Calculated properties

compound, symmetry, case, functional, remark, result, measured
Mg4Zn3O7, Imm2, -, MACE-MPA-0+D3(BJ) (machine-learned potential), -, polycrystalline shear modulus in the Voigt-Reuss-Hill approximation 93.94 GPa; Hill-averaged Young's modulus 238.0 GPa; ν_VRH 0.267; v_L (polycrystal) 7.686 km/s; polycrystalline transverse sound velocity 4.333 km/s; θ_D from elastic constants 675.0 K, -
Re7W, Pmmm, "[100] axis strained by +3%, remaining dimensions unchanged", EAM (force field), -, strain energy E_s 23.34 meV/atom; uniaxial stress σ (positive in tension) 16.42 GPa, -
VSi, Amm2, -, DFT (PBEsol), doubtful: it includes the strain energy of another functional's geometry, formation energy from the elements -0.42 eV per atom, -
SrCaPb2O6, I-42m, -, DFT-LDA, -, theoretical minimum vertical band gap 0.269 eV, -
TaK3O8, I-42m, -, MACE-MPA-0 (machine-learned potential), -, formation energy from the elements -1.62 eV per atom, -
TaBiBa2O6, P4/mmm, -, r2SCAN meta-GGA, -, mean density of states in a window of roughly ±0.2 eV centred on E_F 0.087 states/eV per atom, -
tetragonal WSi2, I4/mmm, -2.25% uniaxial strain along [100], rSCAN, -, mean density of states in a window of roughly ±0.2 eV centred on E_F 0.078 states/eV per atom; strain energy E_s 8.949 meV/atom; uniaxial stress σ (positive in tension) -9.738 GPa, -
Zn3Li2Te4, P-43m, -, PET-MAD-S 1.6 (machine-learned potential), -, volume 26.6 A^3/atom, -
Sn2AuCoZr2, R3m, -, DFT (PBEsol), -, formation energy from the elements -0.66 eV per atom, -
Ta2NbSi6, C222, +1.6% biaxial strain in the (100) plane, revTPSS, -, mean density of states in a window of roughly ±0.2 eV centred on E_F 0.392 states/eV per atom; strain energy E_s 11.01 meV/atom; average in-plane stress (tensile positive) 7.436 GPa, -
BiSbAs2O8, Pm, +3% uniaxial strain along [001], rVV10, -, volume 15.3 A^3/atom, -
SnGe3Se4, C2/m, (001) in-plane biaxial strain of -0.5%, DFT (PBEsol), -, volume 22.5 A^3/atom, -
GeSi2N4, R3m, uniaxial strain ε = -2.4% along [1-100], GFN1-xTB (tight binding), -, average electron effective mass 1.01 m0, -
GeSiO4, Cmmm, "(001) in-plane biaxial strain of +3%, no out-of-plane cell relaxation", DFT (PBEsol), -, ε_s 16.2, -
GeSSe, P3m1, -0.8% biaxial strain in the (0001) plane, PBE+D3(BJ), -, theoretical band gap E_g 0.00 eV, -
TiAl2PbO6, R32, pressurized to 6 GPa, DFT (PBE), -, hole effective mass m_h* harmonically averaged over directions 1.657 m0, -
Sn8PtPd, C222, -, r2SCAN meta-GGA, -, volume 24.1 A^3/atom, -
W4SeS7, Cm, (100) in-plane biaxial strain of -3.6%, PBE+D3(BJ), -, hole effective mass m_h* harmonically averaged over directions 0.862 m0; strain energy E_s 46.17 meV/atom; average in-plane stress (tensile positive) -12.15 GPa, -
NbTaCs2O6, Fm-3m, -, MACE-MPA-0 (machine-learned potential), -, formation energy from the elements -2.43 eV per atom, -
fluorite-type Sn2Pt, -, -, DFT-LDA, -, mean density of states in a window of roughly ±0.2 eV centred on E_F 0.341 states/eV per atom; average electron speed at the Fermi level 8.901 10⁵ m/s, -
TaGeSi, P4/mmm, -, DFT (PBE), doubtful: it includes the strain energy of another functional's geometry, formation energy from the elements -0.26 eV per atom, -
h-BN, -, -, GFN1-xTB (tight binding), -, polycrystalline shear modulus in the Voigt-Reuss-Hill approximation 79.68 GPa; Hill-averaged Young's modulus 197.6 GPa; energy difference ΔE with respect to the P-6m2 phase -0.34 meV/atom; ν_VRH 0.240, "Young's modulus 85.495 GPa (hexagonal, ceramic, 298 K, hot-pressed, parallel to pressing), Poisson's ratio 0.2 (hexagonal (h-BN)); BN (zincblende, F-43m): shear modulus 410 GPa (ceramic, resonance ultrasound spectroscopy with micromechanics correction)"
In2SbBi, R3m, (0001) in-plane biaxial strain of +0.8%, DFT (PBEsol), -, volume 36.6 A^3/atom, -
CsCl-type RbBr, Pm-3m, lattice parameters set to CsBr values, DFT (PBEsol), -, avg. NN distance r_NN 3.672 Å; mean bond length between the Rb site and its 8 nearest neighbours 3.672 Å, -
Zr3Si3N8, R-3m, -, BLYP, -, hole effective mass m_h* harmonically averaged over directions 0.661 m0, -
Sn2HfGeO8, Cmm2, -, r2SCAN meta-GGA, -, theoretical minimum vertical band gap 2.568 eV, -
Bi4SeS, P3m1, -, rev-vdW-DF2, -, mean density of states in a window of roughly ±0.4 eV centred on E_F 0.434 states/eV per atom, -
ZrSiO4, P4/nbm, strained +1.5% in shear between [100] and [001], HSE06@PBE, -, theoretical band gap E_g 5.48 eV, unstrained ZrSiO4 (amorphous): band gap 6.0 eV
Al2RuLa3O9, P4/mmm, -, MACE-MPA-0 (machine-learned potential), -, bulk modulus 204 GPa, -
SnSeTe, -, 2D slab, r2SCAN meta-GGA, -, electron work function 5.34 eV, -
β-NaS, P63/mmc, -, SCAN, -, average electron effective mass 0.56 m0, -
GeSb2Se2Te2, -, 2D slab, HSE06@PBE, "doubtful: the step to a band edge, which was taken from another method's bands, may not hold here", E_vac − E_VBM 5.95 eV, -